At the PET-MAD-S 1.6+D3(BJ) (machine-learned potential) level, anatase titania ((001) biaxial strain, ε = -2%) shows an average volume per atom of 11.1 Å³/atom. Measurements on unstrained TiO2 (I41/amd) find a volume of 11.35 Å³/atom (298 K, diffraction).